First-principles data

CuGaW2O8 (C2/c) by MACE-MPA-0 (machine-learned potential) -> volume 11 Å³ per atom
GdSF (P4/nmm) by HSE -> volume 17 Å³ per atom [measured: volume = 16.75 Å³/atom (diffraction)]